CuCo<sub>3</sub>Sc<sub>4</sub> (P4/mmm, #123) / r2SCAN / volume per atom 15.9 Å^3/atom
Nb2Cu (Fmmm) / r2SCAN / volume per atom 15.9 Å^3/atom
KSn3As3 (Pnma) / HSE06 / volume per atom 31.2 Å^3/atom
NiGaSi (F-43m) / r2SCAN / volume per atom 13.8 Å^3/atom
Ta<sub>5</sub>ZrC<sub>6</sub> (C2/m, #12) / r2SCAN / volume per atom 11.4 Å^3/atom
defect chalcopyrite Ga<sub>2</sub>ZnTe<sub>4</sub> / HSE06+D3 / volume per atom 28.9 Å^3/atom
NiAs-type RhBi (P63/mmc) / r2SCAN / volume per atom 21.1 Å^3/atom [lab value: volume = 20.55 Å³/atom (diffraction)]
Sr<sub>2</sub>F<sub>5</sub> (C2/m, #12) / HSEsol / volume per atom 16.6 Å^3/atom
Gd<sub>2</sub>SbO<sub>2</sub> (I4/mmm, #139) / r2SCAN / volume per atom 20.2 Å^3/atom
CdAg<sub>2</sub>GeTe<sub>2</sub>Se<sub>2</sub> (C2, #5) / r2SCAN+rVV10 / volume per atom 28.5 Å^3/atom
SnNaF<sub>5</sub> (C2/c, #15) / r2SCAN / volume per atom 15.4 Å^3/atom
RhSc<sub>16</sub>Ca<sub>7</sub>Se<sub>32</sub> (P-1, #2) / HSEsol / volume per atom 24.3 Å^3/atom